Computed values

Within DFT-PBE, ScTaInC (scandium tantalum indium carbide) (#156) (P3m1-ordered, unlike-pair fraction 17%) is found to have a density of states N(E) averaged over approximately E_F ± 0.4 eV of 0.369 states/eV per atom and a total energy minus that of the P-6m2 configuration in which 33% of pairs are unlike of 36.76 meV atom⁻¹.
Ni5Co3Al8 (Pmmm) (on the lattice of Ru5Co3Al8) was studied in DFT-PBE, where its density of states N(E) averaged over approximately E_F ± 0.4 eV equals 0.483 states/eV per atom, its spin polarisation near the Fermi level equals 1.22 % and its maximum local spin moment equals 0.806 μB.
InGa2B3Sb6 (#146) (at p = 3 GPa) was studied in r2SCAN+rVV10, where its density of states N(E) averaged over approximately E_F ± 0.4 eV equals 0.238 states/eV per atom.
GeSi2C2Sn (#156) (under biaxial strain of +2.25% in the (0001) plane, other dimensions fixed) was studied in PBE+rVV10L, where its density of states N(E) averaged over approximately E_F ± 0.4 eV equals 0.101 states/eV per atom.
IrCu3Al8 intermetallic (#21) (+3% (010) biaxial strain) was studied in DFT-PBE, where its density of states N(E) averaged over approximately E_F ± 0.4 eV equals 0.400 states/eV per atom and its average in-plane stress (σ_xx + σ_yy)/2 (tensile > 0) equals 4.468 GPa.
TaNbAl6 intermetallic (#12) was studied in DFT-r2SCAN, where its density of states N(E) averaged over approximately E_F ± 0.4 eV equals 0.134 states/eV per atom.
Within DFT-PBE, Sb10Te3 (#166) (-1.5% (0001) biaxial strain) is found to have a density of states N(E) averaged over approximately E_F ± 0.4 eV of 0.208 states/eV per atom.
Mo3Sb7 (Im-3m) (+1.5% uniaxial strain along [111]) was studied in TPSS, where its density of states N(E) averaged over approximately E_F ± 0.4 eV equals 0.834 states/eV per atom.
Pd6GeSi5 (#99) was studied in AM05, where its density of states N(E) averaged over approximately E_F ± 0.4 eV equals 0.250 states/eV per atom.
Ba3Zr2Te7 (barium zirconium telluride) (#139) was studied in DFT-r2SCAN (remark: doubtful), where its density of states N(E) averaged over approximately E_F ± 0.4 eV equals 0.140 states/eV per atom.
copper cobaltite (#160) (under uniaxial strain of +1% in the [0001] direction) was studied in DFT-PBEsol, where its density of states N(E) averaged over approximately E_F ± 0.4 eV equals 0.649 states/eV per atom, its spin polarisation near the Fermi level equals -5.73 %, its maximum local spin moment equals 2.284 μB, its strain energy equals 0.498 meV atom⁻¹ and its axial stress under uniaxial loading (tensile positive) equals 2.090 GPa.
Within DFT-r2SCAN, MoWO5 (molybdenum tungsten oxide) (#26) is found to have a density of states N(E) averaged over approximately E_F ± 0.4 eV of 0.337 states/eV per atom.
HfRu3Nb2N6 (hafnium ruthenium niobium nitride) (#156) was studied in DFT-PBEsol, where its density of states N(E) averaged over approximately E_F ± 0.4 eV equals 0.454 states/eV per atom.
W12TaMo (P-1) was studied in DFT-PBEsol, where its density of states N(E) averaged over approximately E_F ± 0.4 eV equals 0.436 states/eV per atom.
Within DFT-PBEsol, MgMn6Sn6 intermetallic (#191) (spin-restricted) (remark: doubtful) is found to have a density of states N(E) averaged over approximately E_F ± 0.4 eV of 1.586 states/eV per atom.
ZrTi3Se8 (Cmmm) was studied in r2SCAN+rVV10, where its density of states N(E) averaged over approximately E_F ± 0.4 eV equals 0.223 states/eV per atom.
monoclinic Nb6C5 (C2/m) was studied in LAK, where its density of states N(E) averaged over approximately E_F ± 0.4 eV equals 0.352 states/eV per atom.
Within rev-vdW-DF2, Os3NiSb3As5 (Pm) (-3% biaxial strain in the (001) plane) (remark: doubtful) is found to have a density of states N(E) averaged over approximately E_F ± 0.4 eV of 0.258 states/eV per atom.
TiTa2Nb3N6 (titanium tantalum niobium nitride) (#156) (under biaxial strain of +1.6% in the (0001) plane, other dimensions fixed) was studied in DFT-r2SCAN, where its density of states N(E) averaged over approximately E_F ± 0.4 eV equals 0.296 states/eV per atom, its strain energy equals 13.24 meV atom⁻¹ and its average in-plane stress (σ_xx + σ_yy)/2 (tensile > 0) equals 12.08 GPa.
spinel nickel chromite (#227) was studied in DFT-r2SCAN, where its density of states N(E) averaged over approximately E_F ± 0.4 eV equals 0.477 states/eV per atom, its spin polarisation near the Fermi level equals 100 % and its maximum local spin moment equals 2.853 μB. As measured, NiCr2O4 (Fddd) has an ordered moment of 1.83 μB (for Ni, 2 K, neutron powder diffraction).
FeMgO2 (C2/m) was studied in DFT-PBE (remark: not the ground state; doubtful), where its density of states N(E) averaged over approximately E_F ± 0.4 eV equals 0.550 states/eV per atom.
Mo3SnSe8 (molybdenum tin selenide) (#25) was studied in GFN1-xTB (tight binding) (remark: doubtful: it relaxed to a cell whose proportions differ from the given one's by over 8%), where its density of states N(E) averaged over approximately E_F ± 0.4 eV equals 0.309 states/eV per atom.
Within DFT-PBEsol, Zr4Al3C6 (zirconium aluminum carbide) (#194) (+2% [11-20] uniaxial strain, lateral dimensions fixed) is found to have a density of states N(E) averaged over approximately E_F ± 0.4 eV of 0.098 states/eV per atom, a strain energy of 6.169 meV atom⁻¹ and an axial stress under uniaxial loading (tensile positive) of 8.149 GPa.
Tl2Ba2CuO6 (I4/mmm) (+1.5% biaxial strain in the (100) plane) was studied in DFT-PBE (remark: doubtful), where its density of states N(E) averaged over approximately E_F ± 0.4 eV equals 0.120 states/eV per atom, its average in-plane stress (σ_xx + σ_yy)/2 (tensile > 0) equals 1.830 GPa and its spin polarisation near the Fermi level equals -8.06 %.